DD-PBE0 predicts that rubidium scandium telluride (RbScTe2) (P63/mmc, no. 194) (+1.6% biaxial strain in the (0001) plane, other dimensions held) has a computed electronic band gap of 1.84 eV.
PBEsol gives intermetallic NiMn (R-3m, no. 166) a cell volume per atom of 10.3 Å³/atom. Experimentally, NiMn (P4/mmm) has a volume of 11.89 Å³/atom (diffraction).
HSE06+BSE predicts that InSbF6 (C2/m, no. 12) has a binding energy of the lowest Q = 0 exciton of 0.930 eV, an energy of the lowest optically active exciton of 3.842 eV and a refractive index at 589 nm including excitonic effects of 1.831.
r²SCAN gives Li2CaMgBr6 (R3) a mass density of 3.546 g/cc, a nearest-neighbor distance averaged over all atoms of 2.685 Å, an a of 6.894 Å, a lattice constant c of 19.04 Å and a Br–neighbour distance averaged over the 4 closest atoms of 2.781 Å.
PBEsol predicts that sodium aluminum telluride (NaAlTe2) (R-3m, no. 166) has a polycrystalline shear modulus in the Voigt-Reuss-Hill approximation of 23.63 GPa, an isotropic Young's modulus in the Voigt–Reuss–Hill (VRH) scheme of 58.59 GPa, a c11 of 84.28 GPa, a c12 of 24.81 GPa and a c13 of 17.18 GPa.
HSE06 predicts that ordered Y2In0.5Al0.5 (P-6m2, no. 187) has a formation energy per atom of -0.42 eV atom⁻¹.
optB86b-vdW predicts that platinum antimonide (PtSb2) (Fm-3m, no. 225) (remark: without LO-TO splitting) has an ω_max(Γ) of 134 cm^-1. In the lab, PtSb2 (Pa-3) shows a highest zone-centre phonon of 202 cm⁻¹ (single crystal, 295 K, far-infrared reflectivity).
PBEsol predicts that MgLa2SiO6 (R-3, no. 148) (remark: doubtful: two programs disagree under PBEsol) has a shear sound speed (polycrystalline) of 3.252 km s⁻¹ and a Debye temperature from elastic constants of 488.9 K.
DD-r2SCANH predicts that Li2PbGeS4 (I-42m, no. 121) has a computed electronic band gap of 3.47 eV. In the lab, Li2PbGeS4 (I-42m) shows a band gap of 2.41 eV (tetragonal).
PBEsol gives YAgSSe (Cmm2) (+2.25% uniaxial strain along [010]) (remark: without LO-TO splitting) an ω_max(Γ) of 305 cm^-1.
WC gives palladium tin sulfide (PdSnS2) (R-3m, no. 166) (on the lattice of PdSnSe2) a DOS within ~0.2 eV of EF of 0.756 states/eV per atom and an avg. Fermi velocity vF of 5.252 10⁵ m/s.
PBEsol predicts that intermetallic La2Zn3 (P-3m1, no. 164) (on the lattice of Sr2Zn3) has a basal-plane ρe-ph at 300 K of 70.40 micro-ohm cm, a ρph(300 K) along c of 210.3 micro-ohm cm, a dimensionless electron–phonon coupling λel-ph of 0.664 and a mean free path le of conduction electrons at 300 K of 2.345 nm.